Calculated properties

Within DFT-HSE06, Bi₂O₂Se [I4/mmm] is found to have a calculated VBM–CBM gap of 1.13 eV. Within DFT-HSE06, Ca3Al3N5 [P-1] is found to have a calculated VBM–CBM gap of 3.82 eV. In the lab, Ba5Ta4O15 (P-3m1) shows a band gap of 3.98 eV (powder, UV-vis diffuse reflectance). Within G0W0 with spin-orbit coupling, hexagonal perovskite Ba₅Ta₄O₁₅ is found to have a calculated VBM–CBM gap of 4.98 eV. Measurements on Y3GaO6 (Cmc21) find a band gap of 5.49 eV (powder, UV-visible absorption). Within DD-RSH-CAM with spin-orbit coupling, Y₃GaO₆ [Cmc2₁] is found to have a calculated VBM–CBM gap of 6.83 eV. MgZn₂Se₃ [Cc] was studied in an optimally tuned hybrid with spin-orbit coupling, where its calculated VBM–CBM gap equals 3.57 eV. BaZr₄(AsO₄)₆ [R-3] was studied in DFT-HSE06, where its calculated VBM–CBM gap equals 6.47 eV. Within DFT-HSE06, Ag₂MgSnSe₂S₂ [C2] is found to have a calculated VBM–CBM gap of 1.64 eV. MgMnTi₂O₆ [R3] was studied in DFT-HSE06, where its calculated VBM–CBM gap equals 3.40 eV. Within DFT-r2SCAN, MoN₂ [P-6m2] is found to have a calculated VBM–CBM gap of 1.04 eV. Within DFT-r2SCAN, Ca₃Ga₂P₄ [C2/c] is found to have a calculated VBM–CBM gap of 1.30 eV. ZnAl₂GeN₄ [I-42m] was studied in DFT-r2SCAN, where its calculated VBM–CBM gap equals 3.37 eV. In experiments on GeS (Pnma), the band gap is 1.8 eV (orthorhombic). Within DFT-HSE06, orthorhombic GeS [Pnma] is found to have a calculated VBM–CBM gap of 1.69 eV. In the lab, InGaS3 (P61) shows a band gap of 2.73 eV (imaging spectroscopic ellipsometry). InGaS₃ [Cmc2₁] was studied in G0W0 with spin-orbit coupling, where its calculated VBM–CBM gap equals 3.02 eV. Within DFT-r2SCAN, Ti3InC4 [Pm-3m] is found to have a calculated VBM–CBM gap of 0.00 eV. CaSc₂O₄ [Pmmn] was studied in DFT-HSE06, where its calculated VBM–CBM gap equals 5.34 eV. Mg₂HgTe₃ [Cc] was studied in DFT-HSE06, where its calculated VBM–CBM gap equals 2.02 eV. SrSn₂P₂ [R-3m] was studied in DFT-HSE06, where its calculated VBM–CBM gap equals 0.00 eV. As measured, BaZrO3 (cubic perovskite, Pm-3m) has a band gap of 5.3 eV. Within DFT-HSE06, BaZrO3 [Imma] is found to have a calculated VBM–CBM gap of 4.73 eV. BiRuO5 [P1] was studied in DFT-HSE06, where its calculated VBM–CBM gap equals 1.13 eV. Within DFT-HSE06, Sr5(PO4)3F [P63/m] is found to have a calculated VBM–CBM gap of 7.13 eV. Within DD-RSH-CAM, ErYAl₂O₆ [Pmc2₁] (remark: 4f levels left out) is found to have a calculated VBM–CBM gap of 9.02 eV. Within an optimally tuned hybrid with spin-orbit coupling, SrSiTeO6 [P312] is found to have a calculated VBM–CBM gap of 6.73 eV. Cu2HgIn2S5 [C2] was studied in DFT-r2SCAN, where its calculated VBM–CBM gap equals 0.11 eV. Within DFT-HSE06, Cs₃ErF₆ [C2/m] (remark: 4f levels left out) is found to have a calculated VBM–CBM gap of 8.25 eV.